Calculated properties

When hexagonal Ca3AuSn3Ge2(10-10) (P-62m) (slab thickness = 19.6 Å) is calculated with HSE06 (remark: doubtful: it includes the strain energy of another functional's geometry), the surface energy per unit area is 0.54 J/m^2.
When hexagonal TaRuGe(11-20) (P-6m2) (slab thickness = 6.4 Å) is calculated with HSE06 (remark: doubtful: it includes the strain energy of another functional's geometry), the surface energy per unit area is 2.46 J/m^2.
When trigonal Ga3N2P(10-10) (P31m) (slab thickness = 10.2 Å) is calculated with PET-OMat-S (machine-learned potential), the surface energy per unit area is 0.48 J/m^2.
When a freestanding sheet of trigonal Sn2NiF6 (P-3) (1 layer thick) is calculated with TASK, the VBM depth below vacuum is 6.75 eV.
When Zr substituting for Sr in Sr2HfAlO6 (Fm-3m) (1 in 8) is calculated with PBEsol, the substitutional energy is -3.48 eV.
When Al substituting for Zn in Rh2NiZn4 (I4/mmm) (1 in 16) is calculated with HSE06 (remark: doubtful: it includes the strain energy of another functional's geometry), the substitutional energy is -1.23 eV.
We ran r²SCAN0 on the V_Nb^{0} defect in orthorhombic La3NbO7 (Cmcm) (periodic cell with 44 atoms) and found that its calculated energy gap between occupied and unoccupied states is 0.000 eV, its net spin magnetic moment per cell is 5 μ_B and its maximum spin magnetic moment on a single atom is 0.897 μ_B.
When orthorhombic TiMo2NbTe8 (Pmm2) is calculated with rev-vdW-DF2, the atomic volume is 25.8 A^3/atom.
We ran GW (G₀W₀@r²SCAN) on triclinic Cu2WO4 (P-1) and found that its calculated maximum gap around the Fermi energy is 2.075 eV and its calculated energy gap between occupied and unoccupied states is 2.075 eV. Experiment gives Cu2WO4 (P1) a band gap of 1.97 eV (powder, diffuse reflectance).
When orthorhombic Co5B2P (Fmmm) is calculated with HSE06, the net spin magnetic moment per cell is 27.11 μ_B and the maximum spin magnetic moment on a single atom is 1.674 μ_B.
When tetragonal FePt4Zn(1 1 0) (P4/mmm) (slab thickness = 3.9 Å) is calculated with HSE06, the calculated band gap is 0.00 eV.
When the V_In^{0} defect in cubic Ca3InO (Pm-3m) (periodic cell with 35 atoms) is calculated with GAM, the mean density of states in a window of roughly ±0.4 eV centred on EF is 0.435 states/eV per atom.
We ran r²SCAN+D3(BJ) on the P_Se defect (site 1 of 2) in monoclinic ordered AgGaSe1.5Te0.5 (C2) (on 1 of 12 sublattice sites) and found that its substitutional energy is 1.43 eV.
When the C_P defect in tetragonal Zr4CuP (P4/mcc) (on 1 of 4 sublattice sites) is calculated with HISS, the mean density of states in a window of roughly ±0.4 eV centred on EF is 0.679 states/eV per atom.
We ran WC on tetragonal MgSc2Sn2 (P4/mbm) and found that its mean density of states in a window of roughly ±0.4 eV centred on EF is 0.523 states/eV per atom.
We ran MS-PBEl on rhombohedral Pd6Te5S (R32) (remark: doubtful: it includes the strain energy of another functional's geometry) and found that its ΔH_mix relative to PdTe (P63/mmc) and PdS (P63/mmc) is 20.89 meV atom⁻¹.
We ran HLE16 on trigonal SrZn2P2(11-20) (P-3m1) (slab thickness = 6.1 Å) and found that its E_vac − E_CBM is 3.05 eV.
We ran r²SCAN+rVV10 on a sheet of MgAu2F8 (C2/m) (1 layer) and found that its E_vac − E_CBM is 5.98 eV.
When cubic Zr3Sn(1 1 1) (Pm-3m) (slab thickness = 12.7 Å) is calculated with PBEsol, the vacuum work function is 4.20 eV.
We ran r2SCAN on the (110) surface of Ca2AuBi (Fm-3m) (10.6 Å film) and found that its E_vac − E_CBM is 3.04 eV.
We ran r2SCAN on tetragonal Ti5Rh4Pt(1 0 1) (P4/mmm) (slab thickness = 11.4 Å) and found that its vacuum work function is 3.96 eV.
We ran LDA on tetragonal ordered CdSe0.6Te0.4(1 0 0) (I-4m2) (slab thickness = 4.4 Å) (remark: doubtful: it includes the strain energy of another functional's geometry) and found that its surface energy per unit area is 0.33 J/m^2.
When hexagonal Ag3InGa3 (P63/mmc) is calculated with r2SCAN, the unit cell dimension a is 8.138 Å, the lattice parameter c is 4.785 Å, the density is 7.836 g/cm^3, the avg. NN distance rNN is 2.723 Å and the closest atom–atom distance is 2.690 Å.
We ran PBEsol on tetragonal Zr2Co2Au(1 0 0) (P4/mbm) (slab thickness = 3.4 Å) and found that its surface energy per unit area is 2.06 J/m^2.
We ran HSE06 on monoclinic CsInBr2 (C2/c) (remark: doubtful: it relaxed to a cell whose proportions differ from the given one's by over 8%) and found that its calculated band gap is 3.31 eV.
We ran HSE06 on the Al_Pt defect (4-fold site) in tetragonal La2Pt3HfGe4 (P-4m2) (16.7% Al doping) and found that its mean density of states in a window of roughly ±0.4 eV centred on EF is 0.342 states/eV per atom.
When tetragonal AgIn4(1 1 0) (I4/m) (slab thickness = 14.6 Å) is calculated with HSE06 (remark: doubtful: the cells may differ in a second way, such as a distortion that only some of them made, so their differences needn't come from the stated change), the vacuum work function is 4.02 eV.
When tetragonal Mg4Sc5Rh(1 0 1) (P4/mmm) (slab thickness = 9.6 Å) is calculated with MGGAC, the vacuum work function is 3.47 eV.
When monoclinic TaMo5 (C2/m) is calculated with PET-MAD-S 1.6 (machine-learned potential), the compression modulus is 176 GPa.
When the V_Ga^{0} defect in tetragonal HfGaS (P4/nmm) (24-atom supercell, referenced to the pure elements) is calculated with r²SCAN+SOC (remark: doubtful: it includes the strain energy of another functional's geometry), the energy of formation is 1.47 eV.
When tetragonal AgGa2AsSe2(1 0 0) (I-4m2) (slab thickness = 4.0 Å) is calculated with vdW-DF3-opt2, the VBM depth below vacuum is 4.55 eV.
We ran rVV10 on rhombohedral AlPSe3 (R3) and found that its lowest zone-center optical phonon frequency (negative if imaginary) is 85.47 1/cm.